compound; symmetry; system; theory; theoretical bandgap energy [eV]; measured
Al₅As₄P; R3m; -; HSEsol; 2.03; -
Bi₂Te₃; R3̄m; 2D form, 2-layer-thick film; PBE+D3; 0.58; Bi2Te3 (rhombohedral tetradymite, R-3m): band gap 0.14 eV (film, 10 layers, 300 K, ARPES)